Simulation summary

- Be4Te3O (P-43m): HSE06 electron band mass 0.40 m0
- Zn3CdS2Te2 (Pm): AM05+U hole effective mass (harmonic mean over directions) 0.262 m0
- NiCuIn4 (P4/mmm), at 6 GPa: TM electronic density of states near the Fermi level (within about 0.2 eV) 0.326 states/eV per atom
- GaAuSe2 (P42/m), +2% biaxial strain in the (110) plane: r2SCAN mean atomic volume 31.5 Å³/atom
- Al3GaN2P2 (Pm), +1.5% uniaxial strain along [001]: revM06 calculated band gap 2.94 eV
- YAt3 (Cmcm): r²SCAN+D3(BJ)-ATM calculated band gap 1.62 eV
- Cd3Mg2Se3Te2 (R3m), -2.4% uniaxial strain along [0001]: SevenNet-0 (machine-learned potential) mean atomic volume 31.0 Å³/atom
- Be3CdS3Se (Pmm2): HLE17 electron band mass 0.44 m0
- IrPbRbH6 (F-43m): LDA E_form -0.24 eV per atom
- Au (Fm-3m), -0.75% uniaxial strain along [111]: r²SCAN+D4 (remark: doubtful: the k-mesh, or the interpolation on it, may be too coarse) mean atomic volume 17.4 Å³/atom; vs expt.: unstrained Au (Fm-3m): volume = 16.96 Å³/atom (diffraction)
- AsSeBr (P21/m): vdW-DF3-opt2 E_form -0.42 eV per atom
- Au4V (I4/mmm), -1.5% biaxial strain in the (001) plane: r²SCAN-L electronic density of states near the Fermi level (within about 0.2 eV) 0.657 states/eV per atom, strain energy per atom 2.932 meV per atom, average of the two in-plane principal stresses (tension taken as positive) -1.721 GPa